hybrid DFT (HSE06) gives CdBe₃S₃Se in No. 25 a volume of 17 Å3/atom. DFT (PBEsol) predicts that MgIr₂Sn₂ in No. 164 has a softest optical mode frequency at q = 0 (negative if unstable) of 75.91 cm^-1. DFT (PBEsol) gives BaRuO₃ in No. 186 (under biaxial strain of +3% in the (10-10) plane) a volume of 15 Å3/atom. As measured, unstrained BaRuO3 (R-3m) has a volume of 13.78 Å³/atom (diffraction). MS-PBEl gives NiRhAl2 in Imm2 a D(E) averaged from about 0.2 eV below to about 0.2 eV above EF of 0.551 states/eV per atom and an average Fermi velocity of 4.341 10⁵ m/s. PET-MAD-S 1.6 (machine-learned potential) predicts that C₄H₇I₂NS₂ in No. 9 (+1.6% strain applied along the [010] axis) has a total energy per atom referenced to zero strain of 0.096 meV per atom and a σ (uniaxial, tension positive) of 0.104 GPa. DFT (r2SCAN) gives Ti₃VSi₂N₂ in No. 164 a D(E) averaged from about 0.4 eV below to about 0.4 eV above EF of 0.459 states/eV per atom. PET-OMAD-S+D3(BJ) (machine-learned potential) predicts that RbMg₄Bi₃ in No. 123 has a formation energy per atom of -0.4 eV per atom. TM gives TaNiGa₂ in No. 123 a D(E) averaged from about 0.2 eV below to about 0.2 eV above EF of 0.506 states/eV per atom. MACE-MPA-0 (machine-learned potential) predicts that Zr₅S₈ in No. 166 has a formation energy per atom of -1.6 eV per atom. DFT (r2SCAN) gives WHf₃S₄Se₄ in No. 8 (Cm-ordered, unlike-pair fraction 33%) a D(E) averaged from about 0.4 eV below to about 0.4 eV above EF of 0.210 states/eV per atom and a ΔE vs. R3m order of -37.35 meV per atom. DFT (r2SCAN) predicts that Ru₂Co₂Ni in No. 107 (remark: doubtful) has a formation energy per atom of 0.2 eV per atom. B3LYP predicts that MoS₃ in No. 62 (+2.4% biaxial strain in (001), no Poisson relaxation) has a theoretical smallest direct gap of 2.390 eV. PBEsol+DMFT gives Cs₃RhF₆ in No. 148 a maximum dynamically screened moment of a d shell in the paramagnetic state of 0.003 μ_B and a largest instantaneous d-shell moment m_inst of 0.792 μ_B. DFT-LDA gives Ti₈Fe₃Ag in No. 123 a volume of 14 Å3/atom. r2SCAN0 gives AgAlS₂O₈ in No. 12 a threshold energy for strong absorption (10 per micrometer) of 9.543 eV, an optical reflectivity at a wavelength of 589 nm of 4.862 %, an optical constant n at 589 nm of 1.566, a 589 nm extinction coefficient of 0.000, an optical constant n at 193 nm of 1.662 and a 193 nm extinction coefficient of 0.000. r2SCAN+D3(BJ) gives SiH₂Br₂ in No. 15 (at 4 GPa) a theoretical smallest direct gap of 5.147 eV. DFT (r2SCAN) predicts that K₂Li₂RhO₄ in No. 12 has a max. atomic spin moment ms of 0.604 μ_B. DFT (PBEsol) gives CsAuMnTe₂ in No. 67 (↑↑↓ spin order) a magnetic moment of 0.3 μB/atom. rVV10 predicts that Ir₂RhCo₄Ni in No. 123 (remark: doubtful) has a volume of 13 Å3/atom. r2SCANh gives AgAlSe₂ in No. 72 a theoretical smallest direct gap of 2.886 eV. When AgAlSe2 (chalcopyrite, I-42d) is measured, the band gap is 2.55 eV. DFT (PBEsol) gives NiCo3Ge3Si in R3 (-0.8% biaxial strain in the (10-10) plane) a volume of 12 Å3/atom. HSE12s gives CaYLi₂In₂ in No. 164 a theoretical band gap of 0.0 eV. optB88-vdW predicts that Au₈In₃Sn in No. 160 (remark: doubtful: it includes the strain energy of another functional's geometry) has a formation energy per atom of 0.0 eV per atom. r2SCAN-L predicts that Zr₂S in No. 194 has a formation energy per atom of -1.2 eV per atom.